DFT results

formula  space group  method  result  observed
CsNiO2  P622, No. 177  r²SCAN+U  calculated Eg^dir 1.52 eV  -
molybdenum trioxide  C2/m, No. 12  HSE  calculated Eg^dir 4.48 eV  MoO3 (orthorhombic alpha-MoO3, Pnma): smallest direct gap = 3.2 eV (nanostructure, diffuse reflectance spectroscopy)
In2GaSiS3  P-3m1, No. 164  HSE06+D3  calculated Eg^dir 1.40 eV; bandgap calculated with spin–orbit coupling (SOC) 1.41 eV; crystal density 4.33 g cm⁻³; energy relative to competing phases 36 meV/atom  -
thallium indium diselenide  Fd-3m, No. 227  HSE  calculated Eg^dir 1.01 eV  TlInSe2 (TlSe type, I4/mcm): smallest direct gap = 1.36 eV (single crystal, forbidden direct transition fit, optical absorption)
InAlTe5  Cmc21, No. 36  r²SCAN+rVV10  calculated Eg^dir 1.20 eV  -
CdInAlSiP4  Pc, No. 7  HSEsol  calculated Eg^dir 2.10 eV; crystal density 3.90 g cm⁻³  -
GeTe2Se2S6O18F6  P-1, No. 2  HSE06+D3  calculated Eg^dir 2.18 eV; crystal density 3.23 g cm⁻³; energy relative to competing phases 25 meV/atom  -
alpha-lithium aluminate  -  HSE  calculated Eg^dir 8.53 eV  -
lithium metatitanate  Imm2, No. 44  r²SCAN+U  calculated Eg^dir 3.20 eV  -
BaMgAsH  P4/nmm, No. 129  HSE  calculated Eg^dir 2.10 eV  -
Sr2AuP  Fm-3m, No. 225  HSE  calculated Eg^dir 1.28 eV; crystal density 6.27 g cm⁻³; energy relative to competing phases 78 meV/atom  -
Cs4Zn6Ga4SnBi12  I-43m  HSE  calculated Eg^dir 0.62 eV  -